Simulation summary

At the HSE06 level, W substituting for Al in A15 Mo3Al (space group Pm-3n) (1 in 8) shows a density of states within about 0.4 eV of the Fermi level of 0.396 states/eV per atom.

At the r2SCAN level, tetragonal FeLaCN (space group #129) shows a lattice constant a of 3.616 Å and a lattice constant c of 7.458 Å.

According to v2-sregTM, orthorhombic CuSr2O2F2 (space group #69) has a density of states within about 0.4 eV of the Fermi level of 0.111 states/eV per atom.

According to HSE06, Sb_Ir in hexagonal IrCaO3 (space group #182) (1 in 6) has a density of states within about 0.4 eV of the Fermi level of 0.373 states/eV per atom.

According to PBEsol, the monoclinic Sn2Ag3Au4 (100) surface (space group #12) (8.7 Å film) (remark: doubtful: the cells may differ in a second way, such as a distortion that only some of them made, so their differences needn't come from the stated change) has a density of states within about 0.2 eV of the Fermi level of 0.282 states/eV per atom.

According to PET-OMAD-S (machine-learned potential), tetragonal CrBaO4 (space group #141) has a volume of 17.5 Å³/atom. As measured, CrBaO4 (Pnma) has a volume of 15.38 Å³/atom (diffraction).

According to PBEsol, the (010) surface of LaYPt2 (space group Amm2) (3.8 Å film) has a surface energy of 1.16 J/m2.

At the SevenNet-l3i5 (machine-learned potential) level, the trigonal Zn2Ba2O2SeTe (11-20) surface (space group #156) (8.4 Å film) shows a surface energy of 0.36 J/m2.

According to r²SCAN+D3(BJ), tetragonal AlGaMg6 (space group #123) (remark: doubtful) has a density of states within about 0.4 eV of the Fermi level of 0.344 states/eV per atom.

According to r²SCAN-L, W_Zr in orthorhombic Al3Zr2 (space group #43) (1 in 12) has a density of states within about 0.4 eV of the Fermi level of 0.471 states/eV per atom.

According to r2SCAN, neutral Va_Zn (site 2 of 3) in rhombohedral ZnO (space group #160) (24-atom cell, O-rich) has a formation energy of 2.77 eV.

At the LDA level, the (010) surface of Ti3Pt2PdZn2Al (space group Amm2) (12.8 Å film) shows a density of states within about 0.2 eV of the Fermi level of 0.883 states/eV per atom.

At the LDA level, the tetragonal AlMg2Ca3 (110) surface (space group #123) (5.4 Å film) shows a density of states within about 0.2 eV of the Fermi level of 1.075 states/eV per atom.

At the r2SCAN level, TiPtPd (space group Pnma) shows a lattice constant a of 5.013 Å, a lattice constant b of 4.424 Å and a lattice constant c of 8.221 Å.

According to PBEsol, neutral U_Sb in cubic USb (space group #225) (32-atom cell, Sb-rich) has a formation energy of 0.38 eV.

At the HISS level, trigonal Ac2S2Te (space group #164) shows a mean electron effective mass of 0.54 m_e.

At the r2SCAN level, a (001) film of Co2Ni (about 10 Å thick ({100} on the underlying cubic axes), with Rh for the outermost Co) (remark: doubtful) shows a density of states within about 0.2 eV of the Fermi level of 0.902 states/eV per atom and a spin polarisation near the Fermi level of -73.24 %.

According to r²SCAN+SOC, the L21 GaCu2Sc (110) surface (4.3 Å film) has a work function of 3.72 eV.

According to r2SCAN, NaCl-type HgS has a volume of 21.1 Å³/atom. In the lab, HgS (F-43m) shows a volume of 25.05 Å³/atom (diffraction).

According to LDA, neutral Va_C in cubic In2Ni6C (space group #225) (36-atom cell, from the pure elements) (remark: doubtful: it includes the strain energy of another functional's geometry) has a formation energy of 0.73 eV.

At the HSE06 level, La_V in scheelite VLuO4 (25% La) shows a calculated gap between filled and empty levels of 2.245 eV, a net spin moment of the cell of 2 μB and a largest spin moment on one atom of 0.741 μB.

According to N12, the (11-20) surface of Tl2GeF6 (space group P-3m1) (11.6 Å film) has an electron affinity of 2.72 eV.

At the r²SCAN+rVV10 level, neutral Sc_Ga in cubic GaNiCoSc (space group #216) (32-atom cell, from the pure elements) shows a formation energy of 1.11 eV.

According to HSE06, Bi_Sn in antiperovskite SnYb3O (1 in 8) (remark: doubtful) has a density of states within about 0.4 eV of the Fermi level of 0.069 states/eV per atom.

According to r²SCAN+SOC, neutral Va_Zn in hexagonal ZnLaSi (space group #194) (24-atom cell, from the pure elements) has a formation energy of 1.68 eV.

According to r2SCAN, Ti_Sc in tetragonal Rh2MnSc (space group #123) (1 in 8) has a lattice constant a of 4.373 Å, a lattice constant c of 3.151 Å, a mean distance from the doped site to its 8 nearest neighbours of 2.635 Å and a change in volume per atom of -0.667 %.

At the HSE06 level, neutral Pt_Nb in rhombohedral PtMn3Nb2 (space group #166) (24-atom cell, from the pure elements) (remark: doubtful: it includes the strain energy of another functional's geometry) shows a formation energy of -0.24 eV.

At the r²SCAN+rVV10 level, the monoclinic Cu3Ni2Y2 (100) surface (space group #12) (8.8 Å film) shows a work function of 3.13 eV.

According to HSE06, a (110) film of Fr2Se (about 15 Å thick, with Cs for the outermost Fr) has a calculated band gap of 2.10 eV.

According to r²SCAN-L, Ta5Pd (space group Cmmm) has a density of states within about 0.2 eV of the Fermi level of 0.883 states/eV per atom.

According to HSE06, Te_Mg in bridgmanite (MgSiO3) (1 in 8) has a lattice constant a of 4.971 Å, a lattice constant b of 6.938 Å, a lattice constant c of 4.897 Å, a mean distance from the doped site to its 8 nearest neighbours of 2.451 Å and a change in volume per atom of 4.458 %.

According to r2SCAN, tetragonal Zn4Cr (space group #87) has a calculated band gap of 0.00 eV.